Computed values

With DFT-HSE06, we obtain for trigonal ordered BeHg₀.₅Zn₁.₅O₃ in P3m1 a volume of 10.9 Å³/atom.

Calculations on Ti2Ru3Ga in P4/mmm with DFT-HSE06 yield a volume of 13.9 Å³/atom.

Calculations on rhombohedral TlCaSCl in R3m with optPBE-vdW yield a volume of 28.8 Å³/atom.

Calculations on PrSeF in P4/nmm with DFT-r2SCAN yield a volume of 19.7 Å³/atom.

With revTPSS, we obtain for cubic Zn₄MoTi in F-43m a volume of 13.5 Å³/atom.

With DFT-r2SCAN, we obtain for CoPtSi2 in Pmc21 a volume of 13.2 Å³/atom.

Calculations on cubic TaAlPb₂O₆ in Fm-3m (ε_biax = -2% in the (001) plane) with DFT-HSE06 yield a volume of 11.8 Å³/atom.

Calculations on rhombohedral SnCdAsSb in R3m (uniaxial strain ∥ [0001]: +1.5%) with PET-OMat-S (machine-learned potential) yield a volume of 33.3 Å³/atom.

With B3LYP, we obtain for tetragonal ordered GaAs₀.₂₅P₀.₂₅Sb₀.₅ in I-4 (uniaxial strain ∥ [100]: +1.5%) a volume of 26.3 Å³/atom.

Calculations on tetragonal Ga₂BaTe₄ in P4/nbm with DFT-HSE06 yield a volume of 35.7 Å³/atom.

Calculations on tetragonal AlWNbTi in I4/mmm with optB88-vdW yield a volume of 16.7 Å³/atom.

With DFT-r2SCAN, we obtain for orthorhombic Al₃P₂As in Pmn2₁ a volume of 21.2 Å³/atom.

Calculations on monoclinic Ta₂Cr₂C₃ in C2/m (ε_biax = +1% in the (010) plane) with DFT-PBEsol yield a volume of 10.8 Å³/atom.

With DFT-PBEsol, we obtain for Ba2Ag6SnPb in Amm2 a volume of 25.4 Å³/atom.

Calculations on SnTiO3 in P21/m (+2.4% biaxial strain in the (010) plane) with rVV10 yield a volume of 15.5 Å³/atom.

With r²SCAN+D3(BJ), we obtain for tetragonal AlZn₂LiSe₄ in I-4 a volume of 22.3 Å³/atom.

Calculations on cubic NbInMg₄O₈ in F-43m with DFT (LDA) yield a volume of 11.2 Å³/atom.

Calculations on ZrS2 in R-3m (+1.5% biaxial strain in the (0001) plane) with r²SCAN+D3(BJ) yield a volume of 23.7 Å³/atom.

Calculations on cubic ordered Mg₀.₇₅Hg₀.₂₅Se in P-43m with DFT-r2SCAN yield a volume of 27.0 Å³/atom.

With DFT-PBEsol, we obtain for monoclinic ordered In₀.₂₅Ga₀.₇₅P₀.₅Sb₀.₅ in Pm a volume of 25.3 Å³/atom.

Calculations on La3P2Se in C2/m with DFT-HSE06 yield a volume of 27.7 Å³/atom.

With rMS-RPBEl, we obtain for cubic W₂MoTa in Fm-3m a volume of 16.2 Å³/atom.

When unstrained FeSi2 (P4/mmm) is measured, the volume is 12.88 Å³/atom (diffraction). With rVV10, we obtain for FeSi2 in P4/mmm (+2% uniaxial strain along [001]) a volume of 12.8 Å³/atom.

Calculations on rhombohedral zinc silicon nitride (ZnSiN₂) in R-3m (uniaxial strain ∥ [11-20]: +1%) with rMS-RPBEl yield a volume of 8.8 Å³/atom.

With DFT-r2SCAN, we obtain for Pt8NiAu in P4/m a volume of 15.2 Å³/atom.

With HSE12s, we obtain for Sc8Zr2ZnHg in I4/mmm (+1% uniaxial strain along [110]) a volume of 23.7 Å³/atom.

When unstrained Sn (I41/amd) is measured, the volume is 27.05 Å³/atom (diffraction). Calculations on white tin (tin) (uniaxial strain ∥ [100]: +1%) with GFN1-xTB (tight binding) (remark: doubtful) yield a volume of 21.7 Å³/atom.

Calculations on tetragonal CuPS₃ in P4₂/mnm (uniaxial strain ∥ [001]: +2.4%) with PET-MAD-S 1.6 (machine-learned potential) yield a volume of 21.0 Å³/atom.

Calculations on hexagonal SnPdLa in P-62m with DFT-r2SCAN yield a volume of 24.0 Å³/atom.

Calculations on trigonal TaMoC₂ in P3m1 with MACE-MPA-0 (machine-learned potential) yield a volume of 12.5 Å³/atom.

With DFT-PBEsol, we obtain for Cs2PdSe2 in Immm a volume of 31.1 Å³/atom.

Calculations on monoclinic ordered CdGeAs₀.₅P₁.₅ in C2 (uniaxial strain ∥ [100]: -2%) with PET-OMat-S (machine-learned potential) yield a volume of 23.7 Å³/atom.